When Sn2Pb2SeTe3 (space group Cmmm) (at 2 GPa) is calculated with r²SCAN, the volume is 31.1 Å³/atom.

We ran GGA-PBEsol on Sr2BaNbO6 (space group C2/m, monoclinic) and found that its volume is 16.2 Å³/atom.

We ran GGA-PBEsol on Ba2AlNbO6 (space group Fm-3m) and found that its volume is 12.5 Å³/atom.

When Ca (space group I4/mmm, tetragonal) is calculated with PET-OMat-S (machine-learned potential), the volume is 42.1 Å³/atom. As measured, Ca (Fm-3m) has a volume of 43.93 Å³/atom (298 K, diffraction).

When VO2 (space group P21/c, monoclinic) is calculated with r²SCAN, the volume is 9.2 Å³/atom. Measurements on it find a volume of 9.84 Å³/atom (diffraction).

When Ta3WAl12 (space group Immm, orthorhombic) (+2% isotropic strain within the (001) plane) is calculated with r²SCAN, the volume is 15.9 Å³/atom.

When Ru2NiCu5 (space group P3m1) is calculated with GGA-PBEsol, the volume is 12.0 Å³/atom.

We ran PET-OMat-S+D3(BJ) (machine-learned potential) on ZnN2O6 (space group Pa-3) and found that its volume is 12.0 Å³/atom.